First-principles data

Calculations on hexagonal diamond silicon (ε_biax = +4.5% in the (0001) plane) with rSCAN (remark: without LO-TO splitting) yield a highest optical phonon frequency at Γ of 496 cm^-1. Experimentally, unstrained Si (4-layer polytype, P63/mmc) has a highest zone-centre phonon of 516 cm⁻¹ (powder, Raman at room temperature).
Calculations on Al2AsSb (R3m, no. 160) (ε_biax = -0.75% in the (0001) plane) with PET-OMat-S (machine-learned potential) yield a ΔE vs. the undeformed cell of 1.235 meV atom⁻¹ and a mean in-plane stress (negative in compression) of -0.967 GPa.
With r²SCAN, we obtain for TaAg (P4/nmm, no. 129) an electronic DOS in a window of about ±0.2 eV centered on the Fermi energy of 0.786 states/eV per atom and a Fermi-surface average of v_F of 4.231 10⁵ m/s.
With GGA-PBEsol, we obtain for β-SrSi2 (I41/amd) (-0.75% biaxial strain in the (001) plane) an electronic DOS in a window of about ±0.2 eV centered on the Fermi energy of 0.273 states/eV per atom, a ΔE vs. the undeformed cell of 0.951 meV atom⁻¹ and a mean in-plane stress (negative in compression) of -0.869 GPa.
Calculations on GeSi3 (P3m1, no. 156) (ε_biax = +2% in the (10-10) plane) with Tersoff (force field) yield a ΔE vs. the undeformed cell of 9.443 meV atom⁻¹ and a mean in-plane stress (negative in compression) of 3.569 GPa.
Calculations on Nb2VRe (P2/m, no. 10) (-1% uniaxial deformation along [010]) with r2SCAN+rVV10 yield an electronic DOS in a window of about ±0.2 eV centered on the Fermi energy of 0.729 states/eV per atom and a Fermi-surface average of v_F of 5.274 10⁵ m/s.
With GGA-PBEsol, we obtain for V2NiSi6 (Immm) an E_form of -0.3 eV per atom.
With GGA-PBEsol, we obtain for WMoN2 (Imm2, no. 44) (+0.5% uniaxial deformation along [100]) (remark: doubtful: the average over energy may be far from the value at the Fermi level itself, and can even change the other way) an electronic DOS in a window of about ±0.2 eV centered on the Fermi energy of 0.420 states/eV per atom.